Calculated properties

According to rev-vdW-DF2, a 2D slab of monoclinic PtPdS4 (P2/m) (2L) has an E_vac − E_CBM of 5.5 eV.
At the MACE-MPA-0 (machine-learned potential) level, Te replacing P in zinc-blende GaP (F-43m) (sublattice concentration 1/16) shows an energy of substitution of 0.4 eV.
According to DFT (PBEsol), Al replacing Si in β-Si3N4 (P63/m) (sublattice concentration 1/12) has a length of lattice vector a of 7.672 Å, a c-axis length of 2.923 Å, a ⟨d⟩ from the doped site to its 4 NNs of 1.833 Å and a volume change per atom of 1.613 %.
At the PET-OMat-S (machine-learned potential) level, a 2D slab of α-GeSe (Pnma) (1L) (remark: doubtful: it includes the strain energy of another functional's geometry) shows a ΔHf of -0.2 eV/atom.
At the DFT (r2SCAN) level, Zn replacing Ag (next to 3 Br and 3 Cl) in trigonal Ag3ClBr2 (P-3m1) (sublattice concentration 1/12) shows an energy of substitution of 0.7 eV.
According to PBE+D3(BJ), a (11-20)-oriented rhombohedral GaAlO3 surface (R-3) (film 7.4 angstroms in thickness) has an ionization potential of 7.1 eV.
At the DFT (PBE) level, a slab cut parallel to the (100) plane of ZrO2 (film thickness ~8 Å) shows an ionization potential of 7.1 eV.
According to DFT (PBEsol), the (100) surface of Pd2GeSi (Pmn21) (3.5 Å film) has a specific surface energy of 1.4 J m⁻².
At the DFT (PBEsol) level, Ba replacing Y (site 2 of 2) in monoclinic ordered YSc0.5In0.5N2 (Cm) (12.5% Ba-doped) (remark: doubtful: the moment doesn't fit the electron count, so bands are partly filled on this k-mesh) shows a M_tot per cell of 0.860 μB and a largest on-site spin moment of 0.139 μB.
According to DFT (PBE), Br substituting for Te (site 2 of 5) in SnGeSb2Te5 (Cm) (1 in 20) has an energy of substitution of -0.8 eV.
At the SCAN level, a 2D slab of ordered GeTe0.25S0.75 (remark: doubtful: it includes the strain energy of another functional's geometry) shows an E_mix (reference: GeS and GeTe sheets of the same type) of 34.13 meV per atom.
At the PBE+D3(BJ) level, a 2D slab of monoclinic TiSnS4 (P2/m) (2L) shows a cleavage energy Ecl of 0.4 J m⁻².
At the DFT (LDA) level, a (11-20)-oriented wurtzite SnC surface (H-terminated 7.1 Å slab) shows a centre-to-centre vertical distance between the film's highest and lowest atoms other than hydrogen of 5.293 Å and a minimum pair distance r_min (H atoms omitted) of 2.146 Å.
According to PBE+D2, orthorhombic MgSn3O4 (Pmm2) has a conduction-band effective mass of 0.41 m_0.
According to DFT (PBE), cubic ordered Ba0.75Ca0.25TiO3 (Im-3m) has a calculated density of 5.450 g/cm^3, a nearest-neighbor distance averaged over all atoms of 2.160 Å, a length of lattice vector a of 7.985 Å, an average distance from Ba to its 12 nearest neighbors of 2.834 Å and an average distance from Ca to its 12 nearest neighbors of 2.791 Å.
According to vdW-DF, a (010)-oriented monoclinic NiAgAl2 surface (C2/m) (film 8.5 angstroms in thickness) (remark: doubtful: it includes the strain energy of another functional's geometry) has a specific surface energy of 1.2 J m⁻².
At the DFT (LDA) level, a (001)-oriented ε-CoSi surface (film 6.7 angstroms in thickness) (remark: doubtful: it includes the strain energy of another functional's geometry) shows a specific surface energy of 2.4 J m⁻².
At the SevenNet-0 (machine-learned potential) level, tetragonal Th4CdCu (I422) shows a Th2Cu–Th2Cd mixing energy (I4/mcm endmembers as reference) of 31.74 meV per atom.
According to WC, the (110) surface of Mg2Si (Fm-3m) (4.5 Å film) has a calculated bandgap energy of 0.6 eV. When bulk Mg2Si (Fm-3m) is measured, the band gap is 0.77 eV (extrapolated to 0 K).
At the DFT (r2SCAN) level, the (001) facet of stishovite (SiO2) (P42/mnm) (film 5.3 angstroms in thickness) shows a specific surface energy of 1.0 J m⁻². In the lab, SiO2 (phase not stated) shows a mean surface energy of 0.3 J/m².
According to MACE-MPA-0 (machine-learned potential), monoclinic Cd2HfSiO6 (Cm) has a volume per atom of 11 Å³/atom.
According to DFT (PBEsol), a (11-20)-oriented trigonal ordered GaP0.5Sb0.5 surface (P3m1) (film 8.1 angstroms in thickness) has a nearest-neighbor distance averaged over all atoms of 2.404 Å, a film thickness measured between the outermost atomic centers of 7.179 Å and a shortest nearest-neighbor distance of 2.306 Å.
According to DFT (PBEsol), Zn substituting for Cr in CuCrS2 (R3m) (1 in 7) has a M_tot per cell of 17.02 μB and a largest on-site spin moment of 2.764 μB.
According to PBEsol+D3, Ga2TeSe (R3m) has a ΔHf of -0.4 eV/atom.
According to DFT (PBE), a (11-20)-oriented rhombohedral ordered In0.2Al0.8P0.6As0.4 surface (R3m) (film 8.0 angstroms in thickness) has an ionization potential of 5.5 eV.
According to DFT (PBE), a (001)-oriented orthorhombic Fe2Co surface (Fmmm) (film 12.1 angstroms in thickness) has a nearest-neighbor distance averaged over all atoms of 2.431 Å, a film thickness measured between the outermost atomic centers of 9.957 Å and a shortest nearest-neighbor distance of 2.418 Å.
At the DFT (PBEsol) level, a neutral Al-on-Sc antisite defect in cubic ordered Sc0.25Al0.75N (Pm-3m) (32-atom cell, μi = μi(pure element)) shows a ΔEf of -0.1 eV.
At the HSE06@PBE level, the (10-10) surface of wurtzite MgSe (P63mc) (3.7 Å film) shows an ionization potential of 6.8 eV.
According to LAK, Cl replacing N (site 1 of 4) in monoclinic Hf6ZrN7 (C2/m) (7.14% Cl-doped) has a density of states within about 0.4 eV of the Fermi energy of 0.275 states/eV per atom.
At the DFT (LDA) level, the (0001) surface of alpha-quartz GeO2 (P3121) (5.6 Å film) shows an E_vac − E_CBM of 6.3 eV.
At the PET-MAD-S 1.6 (machine-learned potential) level, the (010) surface of ZrAs2 (Pnma) (7.3 Å film) shows a specific surface energy of 1.2 J m⁻².
According to DFT (PBEsol), a (110)-oriented zinc-blende AlSb surface (film 6.5 angstroms in thickness) has a workfunction of 5.0 eV. As measured, it has a work function of 4.86 eV (single crystal, (110) face, 300 K).